Hg5S2SeTe2 [R3m] was studied in PET-OMat-S (machine-learned potential), where its bulk modulus equals 39 GPa.

Within r²SCAN+rVV10, MoCa3O6 [R-3] is found to have a volume of 13.7 Å³ per atom.

CdPb3Te4 [Pmmm] (-1% biaxial strain in the (001) plane) was studied in r2SCAN meta-GGA, where its volume equals 32.8 Å³ per atom.

FeSi-type osmium monosilicide [P213] was studied in r2SCAN meta-GGA, where its computed band gap equals 0.62 eV. Experimentally, it has a band gap of 0.34 eV (direct).

MgScPtAu [F-43m] (on the lattice of MgScPtCu) was studied in optPBE-vdW, where its density of states within about 0.2 eV of the Fermi level equals 0.482 states/eV per atom and its mean Fermi velocity equals 8.134 10⁵ m/s.

Within DFT (PBEsol), Mo [Im-3m] (+0.5% uniaxial strain along [110]) is found to have a density of states within about 0.2 eV of the Fermi level of 0.619 states/eV per atom, a mean Fermi velocity of 8.024 10⁵ m/s, a Drude plasma energy (mean over directions) of 8.789 eV, a resistivity times mean free path, ρλ (mean over directions) of 5.931 10⁻¹⁶ Ω m², an energy relative to the unstrained cell of 0.421 meV/atom and a uniaxial stress, positive in tension of 1.659 GPa. In experiments on Mo (Im-3m), the product of resistivity and mean free path is 7.7 10⁻¹⁶ Ω m² (film, 295 K, by Fuchs' model, Fuchs-Sondheimer fit of resistivity against thickness). In experiments on unstrained Mo (Im-3m), the plasma energy is 7.5 eV.

Within MACE-MPA-0 (machine-learned potential), FeB [Cmcm] (+2.4% biaxial strain in the (001) plane) is found to have a lowest optical phonon at the zone centre (negative if imaginary) of 199.0 cm⁻¹.

ZrCdNAs [R-3m] was studied in HSE06 hybrid DFT (remark: doubtful: it includes the strain energy of another functional's geometry), where its energy of formation equals -0.77 eV per atom.

Within DFT (PBEsol), AuCa2N [R-3m] is found to have a shear modulus (Hill average) of 32.14 GPa, a Young's modulus (Hill average) of 82.15 GPa, an elastic constant C11 of 106.8 GPa, an elastic constant C12 of 36.38 GPa and an elastic constant C13 of 39.72 GPa.

Al2NbHf3 [P-3m1] was studied in DFT (PBEsol), where its lowest optical phonon at the zone centre (negative if imaginary) equals 58.38 cm⁻¹, its resistivity from phonons at 300 K (in the basal plane) equals 105.5 μΩ cm, its resistivity from phonons at 300 K (along c) equals 75.13 μΩ cm, its electron-phonon coupling constant λ equals 0.913 and its electrons' mean free path at 300 K equals 2.191 nm.

Within r²SCAN+rVV10, MgVI4 [R-3m] (+2.4% uniaxial strain along [11-20]) is found to have a largest spin moment on one atom of 2.822 μB.

Within r2SCAN meta-GGA, Al3GaP3Sb [Amm2] is found to have a volume of 22.5 Å³ per atom.